Calculated properties

| crystal | symmetry | case | method | remark | result | experiment |
|---|---|---|---|---|---|---|
| NiAuO2(NO3) | P21/c | - | r²SCAN+rVV10 | - | mass density 6.52 g/cm^3; decomposition energy ΔE$_{d}$ (compound minus competing phases) 152 meV atom⁻¹; E$_{coh}$ per atom 3.86 eV atom⁻¹ | - |
| LuMnAsTe | P4/nmm | - | r²SCAN+rVV10 | - | bulk modulus K 52 GPa | - |
| B2S3 | I213 | - | DFT (r2SCAN) | - | ΔH$_{f}$ -0.48 eV atom⁻¹ | B2S3 (phase not stated): formation enthalpy -57 kcal/mol (298 K) |
| SrSnSe$_{2}$ | P4/mmm | (110) facet | r²SCAN+rVV10 | - | ionisation energy 3.68 eV | - |
| YBiHfO$_{5}$ | Pbca | - | r²SCAN+rVV10 | - | ΔH$_{f}$ -3.10 eV atom⁻¹ | - |
| Nb3O2Br2F9 | P-1 | - | rev-vdW-DF2 | - | mass density 3.75 g/cm^3; decomposition energy ΔE$_{d}$ (compound minus competing phases) 29 meV atom⁻¹ | - |
| MgAuScSiS$_{4}$ | Pnnm | - | r²SCAN+rVV10 | - | volume per atom 25.3 Å^3/atom | - |
| Fe$_{2}$OCl$_{4}$ | Cmc2$_{1}$ | - | r²SCAN+U+rVV10 | - | ΔH$_{f}$ -1.13 eV atom⁻¹ | - |
| Hf$_{2}$Si (dihafnium silicide) | Fddd | (012) facet | DFT (r2SCAN) | - | E$_{vac}$ − E$_{F}$ 3.80 eV | - |
| TiMn$_{2}$ Laves phase | - | - | PBEsol with the coupling to phonons | - | Sommerfeld coefficient 16.33 mJ/(mol K²) | - |
| MgGe$_{2}$VO$_{6}$ | R$\bar{3}$ | - | r²SCAN+U | - | modulus of rigidity 106 GPa; Young's modulus E 270 GPa | - |
| InTaS4 | P2/m | - | r²SCAN+rVV10 | - | mass density 5.31 g/cm^3; decomposition energy ΔE$_{d}$ (compound minus competing phases) 74 meV atom⁻¹; E$_{coh}$ per atom 4.75 eV atom⁻¹ | - |
| Be2VO4 | Cmce | - | r²SCAN+U | - | net magnetization 0.00 μB per atom | - |
| SrLuMgZr2N5 | R3m | (0001) surface | DFT (r2SCAN) | may be polar | surface energy γ 1.65 J m⁻² | - |
| GeN | C2/m | - | DFT (r2SCAN) | - | mass density 5.14 g/cm^3; decomposition energy ΔE$_{d}$ (compound minus competing phases) 191 meV atom⁻¹; E$_{coh}$ per atom 4.29 eV atom⁻¹ | - |
| BaNi2Fe2N4 | P4/nbm | - | DFT (r2SCAN) | the magnetic order is undecided | max. atomic moment 2.52 μ_B; net magnetization 0.00 T; absolute spin polarisation at the Fermi level 0.00 %; magnetic energy difference ΔE = E$_{other}$ − E$_{FM}$ (lowest-energy other order) -24 meV per magnetic atom | - |
| Mg$_{2}$Zr | I4/mmm | - | DFT (r2SCAN) | - | mass density 3.40 g/cm^3; E$_{coh}$ per atom 3.03 eV atom⁻¹; total DOS at the Fermi energy 0.532 per eV per atom | - |
| MnRuO3(SO4) | P-1 | - | r²SCAN+U+rVV10 | - | volume per atom 11.4 Å^3/atom | - |
| β-germanium diselenide | P2$_{1}$/c | - | r²SCAN+rVV10 | - | ΔH$_{f}$ -0.29 eV atom⁻¹ | formation enthalpy -102 kJ/mol, or -0.353 eV per atom (by combustion calorimetry in fluorine) |
| ScInN | P4/nmm | - | r²SCAN+rVV10 | - | volume per atom 16.6 Å^3/atom | - |
| Fe3Ni2Cu3 | P4/mmm | - | DFT (r2SCAN) | the magnetic order is undecided | max. atomic moment 2.96 μ_B; net magnetization 1.29 T; absolute spin polarisation at the Fermi level 50 %; magnetic energy difference ΔE = E$_{other}$ − E$_{FM}$ (lowest-energy other order) 2 meV per magnetic atom | - |
| Zn$_{3}$Sn$_{3}$P$_{4}$ | I$\bar{4}$m2 | - | r²SCAN+rVV10 | - | volume per atom 23.3 Å^3/atom | - |
| Au$_{2}$AgGa | Pmc2$_{1}$ | - | DFT (PBEsol) | - | ΔH$_{f}$ -0.14 eV atom⁻¹ | - |
| Hg$_{5}$W$_{18}$O$_{54}$ | Cm | - | hybrid DFT (HSE06) | - | calculated SOC-corrected band gap 0.68 eV; mass density 7.85 g/cm^3; decomposition energy ΔE$_{d}$ (compound minus competing phases) 39 meV atom⁻¹ | - |
| GaGe$_{3}$N$_{5}$ | P2$_{1}$ | - | DFT (r2SCAN) | - | ΔH$_{f}$ -0.20 eV atom⁻¹ | - |
| NiCoMnMo$_{4}$B$_{7}$N$_{7}$SeS$_{7}$Br$_{3}$Cl$_{3}$ | P3 | - | r²SCAN+rVV10 | - | volume per atom 16.4 Å^3/atom | - |
| Zr$_{2}$IrSn | Pmn2$_{1}$ | - | DFT (r2SCAN) | - | ΔH$_{f}$ -0.71 eV atom⁻¹ | - |
| ZrWB$_{4}$ | P6/mmm | - | DFT (r2SCAN) | - | volume per atom 9.4 Å^3/atom | - |
| La$_{2}$YRhO$_{6}$ | C2/c | - | DFT (r2SCAN) | - | net magnetization 0.00 μB per atom | - |
| AuGaZrO$_{4}$ | C2/c | - | r²SCAN+rVV10 | - | net magnetization 0.00 μB per atom | - |
| MnAlZr$_{2}$O$_{5}$N | P31m | - | r²SCAN+U | - | volume per atom 11.8 Å^3/atom | - |
| MgPo (magnesium polonide) | Fm$\bar{3}$m | (100) facet | DFT (r2SCAN) | - | surface energy γ 0.24 J m⁻² | - |